compound; space group; functional; volume [Å³/atom]; expt.
HgAuTeI; Pmma, orthorhombic; PET-OMAD-S (machine-learned potential); 32.2; -
InTl2SbS4; I-42m, tetragonal; PBE; 30.2; -
AlInN2; Cm; PET-OMAD-S (machine-learned potential); 12.7; -
tetragonal ZrO2; -; optB88-vdW; 11.6; volume = 11.13 Å³/atom (diffraction)
beta-Sn3N4; P63/m; PBE; 17.0; -
SnHfGe2Si2N8; P1, triclinic; PBEsol; 11.7; -
VSc4Zr2Te2; Amm2, orthorhombic; PET-MAD-S 1.6 (machine-learned potential); 22.4; -
In2GaSb3; P3m1; PBEsol; 32.6; -
Sn3S4Se2; Cm; PBE+D3(BJ); 23.6; -
L12 Pd3La; -; PBEsol; 18.0; volume = 18.98 Å³/atom (diffraction)
Cd2Zn2Se2STe; Pmm2, orthorhombic; r²SCAN; 26.2; -
In2GaAs3; Imm2; PET-OMat-S (machine-learned potential); 27.6; -